1. LaLuV2O8 (space group I-4m2): DFT-PBEsol (remark: doubtful) harmonic mean of the directional hole effective masses 1.568 m_0
2. MoFe3Si2 (space group P4/mmm), -0.8% uniaxial strain along [001]: HISS lowest zone-center optical phonon frequency (negative if imaginary) 145.9 1/cm
3. Ti2N2S (space group P-3m1): DFT (r2SCAN) heat of formation -1.6 eV atom⁻¹
4. MgMnNi4Au2N2 (space group I4/mmm): OFR2 (remark: not the ground state) density of states N(E) averaged over approximately E_F ± 0.2 eV 0.519 states/eV per atom, spin polarization ratio near the Fermi energy -3.70 %, maximum atom-resolved spin moment 3.262 μ_B
5. stannite copper manganese tin sulfide: hybrid DFT (HSE06) maximum atom-resolved spin moment 4.465 μ_B [measured: ordered moment = 4.28 μB (for Mn, at 2 K, by neutron diffraction, on a single crystal)]
6. SrNi (space group P63/mmc), on the lattice of BaNi: DFT (r2SCAN) (remark: without LO-TO splitting) ω_max(Γ) 262 1/cm
7. HfGeS2 (space group R-3m), on the lattice of HfSnS2: DFT (r2SCAN) ρλ figure of merit for basal-plane transport 12.21 10⁻¹⁶ Ω m², ρ_0λ along c 25.50 10⁻¹⁶ Ω m²
8. SrAl2Te4 (space group P4/nbm), -3% biaxial strain in the (110) plane, other dimensions held: PET-OMAD-S (machine-learned potential) E_strained − E_unstrained 13.74 meV/atom, half-trace of the in-plane stress tensor (compression negative) -2.484 GPa
9. Al2ZnGeO6 (space group R3): HSE06+BSE refractive index at λ = 589 nm from the Bethe–Salpeter equation 1.896
10. YCuSn (space group P4/nmm): WC (remark: doubtful: it includes the strain energy of another functional's geometry) heat of formation -0.6 eV atom⁻¹
11. Co2HfSi2 (space group I4/mmm), +3.6% shear strain between [100] and [001]: DFT-PBEsol density of states N(E) averaged over approximately E_F ± 0.2 eV 0.507 states/eV per atom, E_strained − E_unstrained 6.353 meV/atom, shear stress τ 4.354 GPa
12. ilmenite lithium niobate, +3% shear strain between [1-100] and [11-20]: DFT-PBEsol lowest zone-center optical phonon frequency (negative if imaginary) 167.2 1/cm